crystal; symmetry; system; method; remark; result; experimental value
ordered AgAl0.5In0.5Te2; #17; 2/2 superlattice; MACE-MPA-0 (machine-learned potential); -; volume 33.4 Å³ per atom; -
ordered In0.25Ga0.75As; #25; -; DFT (PBEsol); -; volume 24.0 Å³ per atom; -
Mg3Zn3SSe5; #8; 2/2 superlattice; PET-MAD-S 1.6 (machine-learned potential); -; formation energy -1.18 eV per atom; -
tin disulfide (SnS2); -; two-dimensional structure, bilayer, parallel stacking, S over Sn; PBEsol+D3(BJ); -; ionization energy 7.04 eV; -
Li2ClBr; Pmc21; -; DFT (PBEsol); -; volume 22.2 Å³ per atom; -
Ba3PBi; P63/mmc; -; PET-OMat-S+D3(BJ) (machine-learned potential); -; volume 39.4 Å³ per atom; -
TiSSe; -; two-dimensional structure, 180°-twisted bilayer, Se-on-S stacking; vdW-DF-cx; -; work function 5.57 eV; -
Li2NbBiO6; #148; 1/1 superlattice; DFT (PBEsol); -; electron effective mass 0.74 electron masses; -
ordered CsTaSe1.5S1.5; #156; 1/1 superlattice; DFT (PBEsol); -; volume 28.5 Å³ per atom; -
ordered Al0.5Ga0.5P; #156; 1/1 superlattice; DFT (PBE); -; "density 3.156 g/cm³; mean distance to the nearest neighbour 2.381 Å; lattice constant a 3.884 Å; lattice constant c 6.389 Å; mean distance from Al to its 4 nearest neighbours 2.381 Å; mean distance from Ga to its 4 nearest neighbours 2.387 Å"; -
YbRbSSe; #160; -; PBEsol+D3(BJ); doubtful; density of states within about 0.4 eV of the Fermi level 0.800 states/eV per atom; -
CoNiAsP; #164; 2/2 superlattice; r2SCAN meta-GGA; -; volume 12.9 Å³ per atom; -
Sb2Se2Te; -; two-dimensional structure, 180°-twisted bilayer, Se-on-Te stacking; PBE+D3; doubtful; ionization energy 4.29 eV; -
PtTe2; -; sheet, two layers, turned 180°, Te over Pt; DFT-LDA; -; work function 4.58 eV; -
InAlNAs; #25; -; PET-OMat-S (machine-learned potential); -; volume 18.8 Å³ per atom; -
ordered Zn0.5Cd0.5Se0.5Te0.5; #156; 4/4 superlattice; PBE+D3(BJ); doubtful: the gap is so narrow that the bands may be crossed or inverted; calculated band gap 0.09 eV; -
B2PSb; R3m; -; DFT-LDA; -; formation energy 0.13 eV per atom; -
Co2NiIrAl4; P4/mmm; 1 + 1 superlattice; DFT (PBEsol); doubtful; magnetic moment 0.01 μB per atom; -
WSSe; -; two-dimensional structure, 180°-twisted bilayer, Se-on-S stacking; PBE+D3(BJ); doubtful; electron affinity 4.68 eV; -
EuCd2SbAs; P3m1; 1 + 1 superlattice; DFT-LDA; -; magnetic moment 1.39 μB per atom; -
ScVAlAs; #31; -; DFT (PBEsol); -; volume 16.3 Å³ per atom; -
tantalum carbide (TaC); #189; -; PET-OMat-S (machine-learned potential); -; volume 12.3 Å³ per atom; TaC (Fm-3m): volume = 11.04 Å³/atom (diffraction)
NbWMo6; #47; 1/1 superlattice; DFT (PBE); -; mean distance from Nb to its 8 nearest neighbours 2.769 Å; -
CuAu-ordered copper indium sulfide; #115; -; MACE-MPA-0+D3(BJ) (machine-learned potential); -; formation energy -0.55 eV per atom; CuInS2 (I-42d): formation enthalpy = -222 kJ/mol (give or take 0.034, from 902 to 1,110 K, by Knudsen-cell mass spectrometry)
ordered Y2Al0.5Ga0.5N3; #164; 2/2 superlattice; DFT (PBE); -; "density 5.772 g/cm³; mean distance to the nearest neighbour 2.318 Å; lattice constant a 3.344 Å; lattice constant c 31.86 Å; mean distance from Al to its 6 nearest neighbours 2.231 Å; mean distance from Ga to its 6 nearest neighbours 2.259 Å"; -
GaSe; -; sheet, two layers, turned 180°, Se over Se; HSE06@PBE; -; calculated band gap 2.43 eV; -
ZrMoN2; #187; -; WC; doubtful: it includes the strain energy of another functional's geometry; formation energy -1.09 eV per atom; -
molybdenum ditelluride (MoTe2); -; two-dimensional structure, bilayer, one layer rotated by 180°, Te directly above Te; vdW-DF-cx; -; ionization energy 5.00 eV; -
Bi2Te3; -; sheet, two layers, turned 180°, Te over a deeper Te; HSEsol; -; calculated smallest direct gap 0.969 eV; -
ordered Hf1.5Zr1.5CN; #155; 1/1 superlattice; MACE-MPA-0 (machine-learned potential); -; formation energy -1.14 eV per atom; -
TaNbCN; #6; -; DFT (PBEsol); -; volume 11.0 Å³ per atom; -
Sr2ZrTiO6; P4/mmm; 1 + 1 superlattice; PW91; doubtful; electron effective mass 0.68 electron masses; -